First-principles data

Q: What does TPSSh give for Mg<sub>2</sub>GaBiO<sub>6</sub> in R3, #146?
A: The calculated E<sub>gap</sub> is 2.2 eV.

Q: What does MS-PBEl give for cubic perovskite LaCuO<sub>3</sub>?
A: The volume is 12 Å^3/atom.
In experiments on LaCuO3 (P4/mmm), the volume is 11.59 Å³/atom (diffraction).

Task: estimate the DFT-PBEsol result for Zr6RuIn2 in P-62m.
Answer: bulk modulus K 110 GPa

Q: What does PBEsol+DMFT give for Ta3V3In2 in I4mm?
A: The maximum long-time d-shell magnetic moment in the paramagnetic phase is 0.372 Bohr magnetons, the largest instantaneous d-shell moment m<sub>inst</sub> is 1.983 Bohr magnetons and the quasiparticle mass enhancement is 1.297.

Task: estimate the DFT-PBEsol result for sodium hydrogen selenide in P2<sub>1</sub>/m, #11 (+0.75% shear strain between [001] and [010]).
Answer: effective mass of electrons 0.26 mₑ

Task: estimate the DFT (r2SCAN) result for BaZn<sub>7</sub>O<sub>8</sub> in P3m1, #156.
Answer: formation energy from the elements -1.7 eV atom⁻¹

Q: What does BEEF-vdW give for AgIn4 in I41/a?
A: The average DOS within approximately ±0.2 eV of the Fermi level is 0.448 states/eV per atom.

Q: What does DFT (LDA) give for C<sub>20</sub>H<sub>20</sub>S<sub>2</sub> in P-1, #2 (at 2 GPa) (remark: doubtful)?
A: The directionally averaged hole effective mass (harmonic mean) is 2.059 mₑ.